First-principles data

Crystal & Symmetry & Case & Functional & Remark & Highest optical phonon frequency at Γ [cm⁻¹] & measured \\
\hline
MnGa & No. 123 & with the lattice vectors of TiGa & PET-OMat-S (machine-learned potential) & without LO-TO splitting & 186 & - \\
diplatinum silicide (Pt$_{2}$Si) & No. 139 & (110) in-plane biaxial strain of +1.6% & PET-MAD-S 1.6 (machine-learned potential) & doubtful; without LO-TO splitting & 312 & - \\
TiNbCo4 & F-43m & - & PET-OMat-S (machine-learned potential) & without LO-TO splitting & 359 & - \\
SrCaZr$_{2}$O$_{6}$ & No. 65 & - & SevenNet-0+D3(BJ) (machine-learned potential) & without LO-TO splitting & 762 & - \\
ordered Na$_{0.5}$Li$_{0.5}$Te & No. 194 & - & SevenNet-l3i5 (machine-learned potential) & without LO-TO splitting & 161 & - \\
γ-zirconium monohydride & No. 131 & - & LDA & without LO-TO splitting & 1374 & - \\
Heusler LiAg$_{2}$In & - & - & PBE & without LO-TO splitting & 269 & - \\
ordered AlP$_{0.25}$As$_{0.75}$ & No. 160 & with the lattice vectors of Ga$_{4}$PAs$_{3}$ & PET-OMat-S+D3(BJ) (machine-learned potential) & without LO-TO splitting & 438 & - \\
Sc$_{2}$InN$_{3}$ & No. 164 & (10$\bar{1}$0) in-plane biaxial strain of -1% & r2SCAN & without LO-TO splitting & 659 & - \\
LaLuAl2O6 & P4/mmm & - & SevenNet-0 (machine-learned potential) & without LO-TO splitting & 853 & - \\
ordered Bi$_{2}$Se$_{0.75}$S$_{0.25}$ & No. 156 & - & GFN1-xTB (tight binding) & doubtful: it relaxed to a cell whose proportions differ from the given one's by over 8%; without LO-TO splitting & 247 & - \\
MnCoNi$_{6}$ & No. 123 & - & SevenNet-l3i5 (machine-learned potential) & without LO-TO splitting & 288 & - \\
D019 YAl3 & P63/mmc & - & r2SCAN & without LO-TO splitting & 342 & - \\
manganese monosilicide (MnSi) & No. 198 & with the lattice vectors of RhSi & MACE-MPA-0 (machine-learned potential) & without LO-TO splitting & 364 & unstrained MnSi (P213): highest zone-centre phonon = 452 cm⁻¹ (single crystal, 17 K, Raman scattering) \\
molybdenum ditelluride (MoTe$_{2}$) & - & isolated sheet, isotropic in-plane strain of -1.2% & PBE & without LO-TO splitting & 287 & - \\
Be$_{2}$RuPt & No. 123 & at 4 GPa & PBE & doubtful; without LO-TO splitting & 952 & - \\